According to DFT-PBEsol, RhPt2Zn (space group I-4m2) has a density of states within about 0.2 eV of the Fermi level of 1.232 states/eV per atom, a mean Fermi velocity of 2.124 10⁵ m/s, a shear modulus (Hill average) of 78.38 GPa, a Young's modulus (Hill average) of 212.2 GPa, an elastic constant C11 of 309.6 GPa and an elastic constant C12 of 210.4 GPa.
At the DFT-PBEsol level, InGa3P2Bi2 (space group Amm2) shows a density of states within about 0.2 eV of the Fermi level of 0.107 states/eV per atom, a shear modulus (Hill average) of 24.04 GPa, a Young's modulus (Hill average) of 62.74 GPa, a Poisson's ratio (Hill average) of 0.305, a longitudinal speed of sound in a polycrystal of 3.712 km/s and a transverse speed of sound in a polycrystal of 1.966 km/s.
At the DFT-HSE06 level, Cr3Ir (space group Pm-3n) shows a lowest optical phonon at the zone centre (negative if imaginary) of -45.09 cm⁻¹.
According to PBEsol+DMFT, CuAgCoBr4 (space group I-4) (+1.5% [110] uniaxial strain) has a largest lasting moment of a d shell in the paramagnet of 2.901 μB and a largest instantaneous moment of a d shell of 2.921 μB.
At the DFT-PBEsol level, Ca2Rh3Pd (space group R-3m) shows a formation energy of -0.44 eV per atom.
According to optB88-vdW, CaCu2SiS4 (space group I-42m) has a hole mass (harmonic mean over directions) of 0.836 m_e.
According to PBEsol+SOC, Ba3Fe2PbSe9 (space group P-3m1) has a density of states within about 0.4 eV of the Fermi level of 0.783 states/eV per atom, a largest spin moment on one atom of 2.491 μB and a largest orbital moment on one atom, in size of 0.109 μB.
According to r2SCAN+SOC, RhZn2Al (space group I-4m2) has a volume of 13.6 Å³ per atom.
Experiment gives LaNi2P2 (I4/mmm) at ambient pressure a volume of 15.47 Å³/atom (diffraction). According to DFT (LDA), LaNi2P2 (space group I4/mmm) (under 7.5 GPa) has a volume of 14.0 Å³ per atom.
At the BLYP level, Bi2CrAlO6 (space group R3) shows a magnetic moment of 0.30 μB per atom.
According to DFT-r2SCAN, BaMoRuAs2 (space group I-4m2) has a density of states within about 0.2 eV of the Fermi level of 0.884 states/eV per atom, a Drude plasma energy (mean over directions) of 2.789 eV, a Drude plasma energy (in the basal plane) of 3.352 eV, a Drude plasma energy (along c) of 0.926 eV, a resistivity times mean free path, ρλ (mean over directions) of 17.55 10⁻¹⁶ Ω m² and a resistivity times mean free path, ρλ (in the basal plane) of 12.39 10⁻¹⁶ Ω m².
According to OFR2, Mo2RuNi (space group Cmmm) has a volume of 13.7 Å³ per atom.
According to DFT-HSE06, wurtz-stannite Cu2CdSiSe4 (+3% strain along [010], no Poisson relaxation) (remark: without LO-TO splitting) has a highest zone-center phonon of 417 cm⁻¹.
According to r2SCAN+D3(BJ), Ga2Si2O7 (space group C2/m) (in the unit cell of Al2Si2O7) has a lowest optical phonon at the zone centre (negative if imaginary) of -94.66 cm⁻¹, a mean electronic relative permittivity of 3.169 and a long-wavelength refractive index (mean over directions) of 1.780.
At the SOGGA level, ordered In0.75Ga0.25P0.25Sb0.75 (space group Pm) (+4.5% [001]/[010] shear strain) shows a lowest optical phonon at the zone centre (negative if imaginary) of 22.90 cm⁻¹.
According to sX-LDA, In2AlGaS4 (space group C2) has a computed band gap of 1.24 eV.
At the DFT-HSE06 level, NbWCN (space group Amm2) shows a formation energy of -0.64 eV per atom.
At the DFT-r2SCAN level, K2AuCoO4 (space group Pm) shows a transverse speed of sound in a polycrystal of 1.999 km/s and an elastic Debye temperature of 252.2 K.
At the DFT-r2SCAN level, ScVO4 (space group Cmcm) shows a formation energy of -3.13 eV per atom.
In experiments on SrH2 (distorted PbCl2 type, Pnma), the density is 3.27 g/cm³. According to DFT-r2SCAN, strontium dihydride (space group Fm-3m) has a lattice constant a of 5.860 Å, a density of 2.958 g/cm³, a mean distance to the nearest neighbour of 2.538 Å and a mean distance from H to its 4 nearest neighbours of 2.538 Å.
According to DFT-r2SCAN, Cs2Rb2OIBr (space group I4mm) has a lattice constant a of 5.600 Å, a lattice constant c of 18.50 Å, a density of 3.775 g/cm³ and a mean distance to the nearest neighbour of 3.048 Å.
At the vdW-DF3-opt2 level, VCr3B2 (space group Fmm2) shows a volume of 9.5 Å³ per atom.
According to DFT-HSE06, Mg6SiAl (space group P4/mmm) has a computed band gap of 0.00 eV.
According to PET-OMAD-S (machine-learned potential), ordered Sc0.5In0.5N (space group R-3m) has a bulk modulus of 178 GPa.
According to DFT (LDA), Ga3In2P4Sb (space group Imm2) has a formation energy of -0.24 eV per atom.
According to PBEsol+DMFT, ScRhGa5 (space group P4/mmm) has a largest lasting moment of a d shell in the paramagnet of 0.031 μB, a largest instantaneous moment of a d shell of 1.142 μB and a mass enhancement of the quasiparticles of 1.014.
At the rev-vdW-DF2 level, Rh3CuAl4 (space group P4/mmm) shows a formation energy of -0.86 eV per atom.
At the SCAN level, rock salt titanium monocarbide (space group Fm-3m) shows a density of states within about 0.2 eV of the Fermi level of 0.127 states/eV per atom.
At the DFT-r2SCAN level, ScAgSn (space group P63mc) shows a lattice constant a of 4.585 Å, a lattice constant c of 7.088 Å, a density of 6.989 g/cm³ and a mean distance to the nearest neighbour of 2.805 Å.
According to DFT-r2SCAN, gallium orthoniobate (space group F-43m) has a lattice constant a of 8.431 Å, a density of 2.512 g/cm³, a mean distance to the nearest neighbour of 1.820 Å, a shortest distance from Nb to its first shell of neighbours of 1.834 Å and a longest distance from Nb to its first shell of neighbours of 1.834 Å.
According to DFT-PBEsol, dicobalt carbide (space group Pnnm) (+1.2% [100] uniaxial strain) has a computed band gap of 0.00 eV.
At the HSE06+D3(BJ) level, ordered Ta0.25Nb0.75S2 (space group C2/m) (remark: without LO-TO splitting) shows a highest zone-center phonon of 429 cm⁻¹.